Calculated properties

Q: What does r2SCAN+U give for forsterite (Mg2SiO4) in Pnma?
A: The mean atomic volume is 10.3 Å3/atom.
In experiments on Mg2SiO4 (Pnma), the volume is 10.37 Å³/atom (295 K, diffraction).

Q: What does r2SCAN+rVV10 give for PrCd2Sn in No. 123?
A: The mean atomic volume is 25.0 Å3/atom.

Task: estimate the DFT-r2SCAN result for La16VSi11 in No. 81.
Answer: mean atomic volume 29.2 Å3/atom

Task: estimate the HSEsol result for La11Au12ZnBi16 in No. 1.
Answer: mean atomic volume 26.8 Å3/atom

Q: What does DFT-HSE06 give for cristobalite-type boron orthophosphate in No. 82?
A: The mean atomic volume is 10.7 Å3/atom.
Measurements on it find a volume of 10.38 Å³/atom (diffraction).

Task: estimate the DFT-r2SCAN result for Y4HgS2 in Cmcm.
Answer: mean atomic volume 24.8 Å3/atom

Q: What does DFT-r2SCAN give for ZnGaAlSe4 in No. 82?
A: The mean atomic volume is 24.2 Å3/atom.

Task: estimate the DFT-r2SCAN result for LaCuOTe (lanthanum copper oxytelluride) in No. 11 (without spin polarization).
Answer: mean atomic volume 20.5 Å3/atom